Calculated properties

| compound | space group | system | measured | theory | result |
|---|---|---|---|---|---|
| Gd3SnO | Pm-3m, #221 | - | - | DFT-HSE06 | D(E) averaged from about 0.2 eV below to about 0.2 eV above E_F 0.553 states/eV per atom; spin polarisation in the vicinity of the Fermi level 37.72 %; max. atomic spin moment m_s 7.138 Bohr magnetons |
| YHfFe2CGe2 | Cm, #8 | P = 2.5 GPa | - | WC | D(E) averaged from about 0.2 eV below to about 0.2 eV above E_F 0.510 states/eV per atom |
| LaPtAl2 | P21/m, #11 | at the lattice parameters of LaPtSn2 | - | DFT-PBEsol | D(E) averaged from about 0.2 eV below to about 0.2 eV above E_F 0.852 states/eV per atom |
| Cr3Rh4 | I4/mmm, #139 | biaxially strained by -1.5% in the (001) plane | - | LAK | D(E) averaged from about 0.2 eV below to about 0.2 eV above E_F 0.852 states/eV per atom |
| PtAuSb2 | P-3m1 | - | - | DFT-PBEsol | D(E) averaged from about 0.2 eV below to about 0.2 eV above E_F 0.436 states/eV per atom; Fermi-surface average of v_F 6.711 10⁵ m/s |
| Nb3B4 | Immm, #71 | +2.4% (010) biaxial strain, out-of-plane dimension fixed | - | MS2 | D(E) averaged from about 0.2 eV below to about 0.2 eV above E_F 0.302 states/eV per atom |
| WN | Pnma, #62 | - | - | HSE03 | D(E) averaged from about 0.2 eV below to about 0.2 eV above E_F 0.290 states/eV per atom |
| CaLaPd2As2 | P-3m1 | on the lattice of BaLaPd2As2 | - | MS-PBEl | D(E) averaged from about 0.2 eV below to about 0.2 eV above E_F 0.234 states/eV per atom |
| Hg2SnS2Te | I4/mmm, #139 | - | - | DFT-PBEsol | D(E) averaged from about 0.2 eV below to about 0.2 eV above E_F 0.296 states/eV per atom |
| Hf2VS2Se4 | Cm | +2% biaxial strain in the (001) plane, other dimensions held | - | rev-vdW-DF2 | D(E) averaged from about 0.2 eV below to about 0.2 eV above E_F 0.540 states/eV per atom; spin polarisation in the vicinity of the Fermi level 83.18 %; max. atomic spin moment m_s 1.231 Bohr magnetons; ΔE vs. the undeformed cell 6.977 meV atom⁻¹; half-trace of the in-plane stress tensor (compression negative) 2.399 GPa |
| VSn2Se6 | C2/m, #12 | uniaxially strained by +1% along [010] | - | MS-PBEl | D(E) averaged from about 0.2 eV below to about 0.2 eV above E_F 0.291 states/eV per atom; spin polarisation in the vicinity of the Fermi level 66.48 %; max. atomic spin moment m_s 1.470 Bohr magnetons |
| ordered InAs0.2Sb0.8 | R3m, #160 | - | - | DFT-PBEsol | D(E) averaged from about 0.2 eV below to about 0.2 eV above E_F 0.046 states/eV per atom |
| AuSn | P21/m, #11 | - | - | DFT-r2SCAN | D(E) averaged from about 0.2 eV below to about 0.2 eV above E_F 0.394 states/eV per atom; Fermi-surface average of v_F 10.53 10⁵ m/s |
| K2OsBr6 | Fm-3m, #225 | uniaxially strained by +2% along [111] | - | SCAN | D(E) averaged from about 0.2 eV below to about 0.2 eV above E_F 0.589 states/eV per atom; spin polarisation in the vicinity of the Fermi level -100 %; max. atomic spin moment m_s 1.429 Bohr magnetons |
| MnAgIn2Te4 | I-42m, #121 | biaxially strained by +1.5% in the (001) plane | - | DFT-HSE06 | D(E) averaged from about 0.2 eV below to about 0.2 eV above E_F 0.298 states/eV per atom; spin polarisation in the vicinity of the Fermi level -58.28 %; max. atomic spin moment m_s 4.414 Bohr magnetons |
| C3Si7 | Cm, #8 | biaxially strained by +1.6% in the (001) plane | - | GFN1-xTB (tight binding) | D(E) averaged from about 0.2 eV below to about 0.2 eV above E_F 0.045 states/eV per atom; ΔE vs. the undeformed cell 5.816 meV atom⁻¹; half-trace of the in-plane stress tensor (compression negative) 3.927 GPa |
| In6Ag2Ga | P-3m1, #164 | at the lattice parameters of Mg6Ag2Ga | - | SOGGA | D(E) averaged from about 0.2 eV below to about 0.2 eV above E_F 0.337 states/eV per atom |
| TiMnPd6 | P4/mmm, #123 | - | - | WC | D(E) averaged from about 0.2 eV below to about 0.2 eV above E_F 0.789 states/eV per atom; spin polarisation in the vicinity of the Fermi level 13.79 %; max. atomic spin moment m_s 3.814 Bohr magnetons |
| CrB-type YSi | Cmcm, #63 | +0.75% shear deformation between [001] and [010] | - | DFT-r2SCAN | D(E) averaged from about 0.2 eV below to about 0.2 eV above E_F 0.480 states/eV per atom; Fermi-surface average of v_F 4.712 10⁵ m/s; ΔE vs. the undeformed cell 0.210 meV atom⁻¹; shear stress 0.402 GPa |
| TiWMoCo | Imm2, #44 | uniaxially strained by +0.5% along [010] | - | DFT-PBEsol | D(E) averaged from about 0.2 eV below to about 0.2 eV above E_F 1.019 states/eV per atom; Fermi-surface average of v_F 3.177 10⁵ m/s; spin polarisation in the vicinity of the Fermi level 6.43 %; max. atomic spin moment m_s 0.917 Bohr magnetons; ΔE vs. the undeformed cell 0.123 meV atom⁻¹; uniaxial normal stress (compression negative) 1.011 GPa |
| ordered Zr0.25Ti0.75Si0.75Ge0.25 | Pm, #6 | +3.6% shear deformation between [100] and [010] | - | LAK | D(E) averaged from about 0.2 eV below to about 0.2 eV above E_F 0.351 states/eV per atom |
| Al2SiO | I-42d, #122 | - | - | DFT-r2SCAN | D(E) averaged from about 0.2 eV below to about 0.2 eV above E_F 0.057 states/eV per atom |
| V2CrS4Se2 | P3m1 | +2.25% biaxial strain in the (0001) plane | - | r²SCAN-L | D(E) averaged from about 0.2 eV below to about 0.2 eV above E_F 0.317 states/eV per atom; spin polarisation in the vicinity of the Fermi level -54.77 %; max. atomic spin moment m_s 0.931 Bohr magnetons |
| B19 TiAu | Pmma, #51 | uniaxially strained by +0.75% along [010] | TiAu (Pmma): ordered moment = 0.15 μB (for Ti, at 2 K, by neutron diffraction, on a polycrystal) | LDA (VWN) | D(E) averaged from about 0.2 eV below to about 0.2 eV above E_F 1.210 states/eV per atom; Fermi-surface average of v_F 2.554 10⁵ m/s; spin polarisation in the vicinity of the Fermi level 3.81 %; max. atomic spin moment m_s 0.391 Bohr magnetons |
| TaPtS2Se2 | Cm | - | - | r²SCAN+rVV10 | D(E) averaged from about 0.2 eV below to about 0.2 eV above E_F 0.559 states/eV per atom |
| Ni5GeSi | P4/mmm, #123 | - | - | r²SCAN+rVV10 | D(E) averaged from about 0.2 eV below to about 0.2 eV above E_F 0.251 states/eV per atom |
| Sc3CoCu2 | P4/mmm, #123 | - | - | MGGAC | D(E) averaged from about 0.2 eV below to about 0.2 eV above E_F 0.594 states/eV per atom; max. atomic spin moment m_s 1.276 Bohr magnetons |
| ScYAsSb | R3m, #160 | - | - | OFR2 | D(E) averaged from about 0.2 eV below to about 0.2 eV above E_F 0.148 states/eV per atom |
| PtPd2Zn6 | C2/m, #12 | -2.25% (001) biaxial strain, out-of-plane dimension fixed | - | HISS | D(E) averaged from about 0.2 eV below to about 0.2 eV above E_F 0.196 states/eV per atom; ΔE vs. the undeformed cell 14.33 meV atom⁻¹; half-trace of the in-plane stress tensor (compression negative) -7.615 GPa |
| Hf2NbTe6 | C2/m | - | - | AM05 | D(E) averaged from about 0.2 eV below to about 0.2 eV above E_F 0.506 states/eV per atom |
| MgIrRhAl | F-43m, #216 | biaxially strained by +3% in the (001) plane | - | WC | D(E) averaged from about 0.2 eV below to about 0.2 eV above E_F 0.290 states/eV per atom; Fermi-surface average of v_F 8.575 10⁵ m/s |
| AgCu3Bi3 | I4mm, #107 | - | - | DFT-PBEsol | D(E) averaged from about 0.2 eV below to about 0.2 eV above E_F 0.409 states/eV per atom |